Calculated properties

HSE06+D3(BJ) gives SiC [Cmmm] (+1.6% biaxial strain in the (001) plane) a cell volume per atom of 14.5 Å3/atom. As measured, unstrained SiC (R3m) has a volume of 10.35 Å³/atom (diffraction).